Computed values

| Compound | Space group | System | Functional | Remark | Result | experiment |
|---|---|---|---|---|---|---|
| (101)-oriented monoclinic CaAs2 surface | P21/m, No. 11 | - | RPBE | - | hydrogen adsorption energy calculated with the RPBE functional 0.15 eV; E_ads of OH (RPBE) -1.31 eV; DFT-RPBE adsorption energy of atomic hydrogen minus that of OH 1.46 eV | - |
| RbKSn2O3 | R-3m | - | r2SCAN+rVV10 | - | calculated energy gap 1.2 eV | - |
| monoclinic AgNiO2 | Cm, No. 8 | - | DFT-r2SCAN | the magnetic order is undecided | maximum local magnetic moment 0.77 Bohr magnetons; saturation magnetization 0.00 T; Fermi-level spin polarization magnitude 0.00 % | AgNiO2 (2H hexagonal, charge-ordered sqrt3 x sqrt3 cell, P6322): ordered moment 1.522 μB (for Ni, 4 K, neutron powder diffraction) |
| Sc4Pt12B | Im-3m | - | DFT-r2SCAN | - | bulk elastic modulus 219 GPa | - |
| orthorhombic Sc4ThGeN3 | Cmcm, No. 63 | - | DFT-r2SCAN | - | total magnetic moment per atom 0.0 μB per atom | - |
| Mg12C15H16I8Br16 | P1 | - | DFT-r2SCAN | - | calculated energy gap 2.8 eV | - |
| rhombohedral Li2Bi4Te | R-3m, No. 166 | - | r2SCAN+D4 | - | heat of formation -0.4 eV per atom | - |
| orthorhombic BiGa3O6F2 | Cmmm, No. 65 | - | optB86b-vdW | - | total magnetic moment per atom 0.0 μB per atom | - |
| tetragonal Rh3GaSb | P4/nmm, No. 129 | - | DFT-r2SCAN | - | calculated energy gap 0.0 eV | - |
| monoclinic Co3Ni2Pt4 | C2/m, No. 12 | - | DFT-r2SCAN | - | heat of formation -0.1 eV per atom | - |
| monoclinic LiCu4Cd10Ga5S20 | P2, No. 3 | - | DFT-HSE06 | - | calculated energy gap 1.5 eV | - |
| tetragonal Sc2Mg7Sn | P4/mmm, No. 123 | - | BEEF-vdW | - | heat of formation -0.1 eV per atom | - |
| rhombohedral As4S3 | R3m, No. 160 | - | an optimally tuned hybrid (PBE-based) | - | tuned SR EXX fraction 29.3 %; mean-square spread of the Wannier orbital chosen for optimal tuning 4.23 Å² | - |
| hexagonal B3C3N2 | P-6m2, No. 187 | neutral vacancy on the nitrogen sublattice | DFT-r2SCAN | - | change in net magnetic moment per vacancy 0.00 Bohr magnetons | - |
| monoclinic Mg8Zn3GaSe12 | Cm, No. 8 | - | DFT-r2SCAN | - | bulk elastic modulus 49 GPa | - |
| tetragonal VNi12AuZn2 | I4/mmm, No. 139 | - | DFT-r2SCAN | - | V/N 11 Å3/atom | - |
| tetragonal MgIn2SnSb4 | P-42m, No. 111 | - | r2SCAN+rVV10, with faces that a learned potential relaxed and DFT didn't | - | energy of formation of a 5 nm nanocrystal based on surface slabs optimised with an ML potential instead of DFT -0.014 eV per atom | - |
| hexagonal Os2B3 | P63/mmc, No. 194 | - | DFT-r2SCAN | - | bulk elastic modulus 345 GPa | bulk modulus 397 GPa (powder, synchrotron XRD in a diamond anvil cell to 358 GPa) |
| orthorhombic MgInSbTe | Pmn21, No. 31 | - | r2SCAN+rVV10 | - | ρ 4.72 g/cm3; energy above the convex hull of competing phases 51 meV/atom; E_coh per atom 3.00 eV per atom | - |
| ZnTe | - | interstitial hydrogen atom | DFT-r2SCAN | - | single-atom hydrogen binding energy in the host -1.96 eV; lattice volume expansion due to a single hydrogen interstitial 11.3 Å3; net spin moment change of the simulation cell after inserting one hydrogen atom 0.00 Bohr magnetons | - |
| (40-1)-oriented triclinic Cu3Mg5CoO9 surface | P-1, No. 2 | - | the study of adsorption in HSE06 (starting from r2SCAN's structures) | - | adsorption energy E_ads of OH calculated with the HSE06 hybrid functional 1.21 eV | - |
| Ag2CdGeSe4 | I-4 | (110) surface | the study of adsorption in HSE06+D4 (starting from r2SCAN+rVV10's structures) | - | O adsorption energy (HSE06+D4) 2.01 eV; S adsorption energy (HSE06+D4) 0.37 eV; HSE06+D4 adsorption energy difference (O minus S) 1.65 eV | - |
| monoclinic BeAl2SiO6 | C2, No. 5 | - | r2SCAN+rVV10 | - | heat of formation -3.2 eV per atom | - |
| hexagonal LiYGe | P-62m, No. 189 | - | DFT-HSE06 | - | calculated energy gap 0.0 eV | - |